Calculated properties

According to DFT (PBE), Ag_(1−x)Ca_x (x = 0.18%) with 80 nm crystallites and Σ5(310) grain boundaries has a segregation energy ΔE_seg of -1.10 eV.

According to r²SCAN+rVV10, BaHg2BeS4 in I222 has an E_form of -1.0 eV/atom.

According to ΔSCF with PBEsol, {Y9Lu3}[Ga8](Al12)O48:Ce has a luminescence photon energy ħω_em of 2.465 eV.

According to r2SCAN meta-GGA, In2O3: In2O3 with 4 F added and 1 O removed, in charge state −1, structure 26af9a has a ΔE vs. initial structure of -0.05 eV.

At the DFT code (r²SCAN) level, ZnTe:P ([P] = 10^17.9 cm⁻³, growth temperature 475 °C, anion share 0.45) (remark: an upper limit) shows a base-10 logarithm of the compensating charge per cubic centimeter of 12.

At the r²SCAN+D4 level, CuKrBr in P4/nmm shows a magnetic moment per atom of 0.0 μB/atom.

According to VASP (PBE), silver deposited at 0.05 monolayers per second on the (100) face of silver at 240 K and +2% strain has an E_diff (terrace) of 0.470 eV, a migration barrier over a descending step of 0.600 eV, a common logarithm of the number of islands per square centimeter of 12.82, an uncoated seed fraction at a nominal thickness of 1 ML of 30.5 % and a fraction of atoms that exchange places with seed atoms of 0.0 %.

According to r2SCAN meta-GGA, tetragonal ScPt3B in P4mm, #99 has a V/N of 15 Å³/atom.

According to our DFT code (r²SCAN), germanium–silicon with 50% silicon content, grown at 820 °C and doped with gallium to 10^19.8 atoms/cm³ (remark: in holes, at the solubility limit) has a doping limit in cm⁻³ (log10) of 20.62.

At the DFT (PBE) level, hexagonal Cs2Pt (caesium platinide) in P6_3/mmc, #194 shows a V/N of 40 Å³/atom.

According to DD-RSH-CAM with spin-orbit coupling, tetragonal BaAg2Cl4 in I422, #97 has a computed Eg^dir − Eg (DD-RSH-CAM) of 0.15 eV.

At the DD-RSH-CAM with spin-orbit coupling level, trigonal BaMg2I6 in P-31m, #162 shows a computed Eg^dir − Eg (DD-RSH-CAM) of 0.00 eV.

According to r2SCAN meta-GGA, H_i in cubic PdGa2 in Fm-3m, #225 has a binding energy Eb of one inserted H atom of -0.57 eV, a change in cell volume induced by one extra hydrogen atom of -4.6 Å3 and a change in total magnetic moment of the cell on adding one H atom of 0.00 Bohr magnetons.

According to DFT (PBE), trigonal NiCuSb2 in P-3m1, #164 has a V/N of 19 Å³/atom. In experiments on it, the volume is 18.26 Å³/atom (diffraction).

According to DFT (PBE), Th3CN2 in P-3m1 has a V/N of 18 Å³/atom.

According to r2SCAN meta-GGA, CoBe3Al2 in P63/mmc has an E_form of -0.2 eV/atom.